Calculated properties

* AlB3N4 (C2/m): HSE06@PBE theoretical Eg^dir 4.232 eV
* Hf3ZrS5Se3 (Pm), +4.5% uniaxial strain along [100]: PBE+D3(BJ) theoretical Eg^dir 0.496 eV
* willemite-II Si3N4 (I-43d), uniaxially strained by +2% along [111]: HSE06@PBE theoretical Eg^dir 5.566 eV [experiment: unstrained Si3N4 (cubic spinel, Fd-3m): band gap = 4.8 eV (powder, soft X-ray absorption and emission spectroscopy)]
* trigonal SbI3, at 2 GPa: HSE06@PBE theoretical Eg^dir 2.517 eV [experiment: SbI3 (R-3) at ambient pressure: band gap = 2.3 eV]
* Sr2HfSnO6 (P4/m): HSE06@PBE theoretical Eg^dir 5.751 eV
* orthorhombic MgGeN2, biaxial ε∥ = -2.25%, (001) plane: HSE06@PBE theoretical Eg^dir 4.098 eV [experiment: MgGeN2 (Pna21): band gap = 4.28 eV (film, optical transmittance)]
* SrAl2ZrO6 (R32), at 3 GPa: HSE theoretical Eg^dir 5.054 eV
* trigonal Se (P3_221), at 4 GPa: HSE06@PBE theoretical Eg^dir 0.952 eV [experiment: Se (P3221) at ambient pressure: smallest direct gap = 1.95 eV (at an unstated temperature)]